Simulation summary

## SrRhZn (P4/nmm)
DFT (PBEsol) results
density of states within about 0.2 eV of the Fermi level: 0.510 states/eV per atom
shear modulus (Hill average): 22.17 GPa
Young's modulus (Hill average): 57.91 GPa
elastic constant C11: 88.97 GPa
elastic constant C12: 17.23 GPa
elastic constant C13: 44.51 GPa

## Ba2TiSnS6 (Fm-3m)
DFT (r2SCAN) results
density of states within about 0.2 eV of the Fermi level: 0.180 states/eV per atom

## L10 NiFe (P4/mmm, #123), (110)-plane biaxial strain: +1%
hybrid DFT (HSE06) results
remark: doubtful: it relaxed to a cell whose proportions differ from the given one's by over 8%
density of states within about 0.2 eV of the Fermi level: 0.273 states/eV per atom
spin polarisation near the Fermi level: -22.67 %
largest spin moment on one atom: 3.429 μB
energy relative to the unstrained cell: 1.886 meV/atom
mean in-plane stress, positive in tension: 2.436 GPa
experiment: unstrained NiFe (alloy, Fm-3m): ordered moment = 2.6 μB (for Fe, neutron diffuse scattering)

## TiMoS$_4$ (R3m, #160)
rVV10 results
density of states within about 0.2 eV of the Fermi level: 0.350 states/eV per atom
shear modulus (Hill average): 28.15 GPa
Young's modulus (Hill average): 71.59 GPa
elastic constant C11: 173.8 GPa
elastic constant C12: 57.93 GPa
elastic constant C13: 14.38 GPa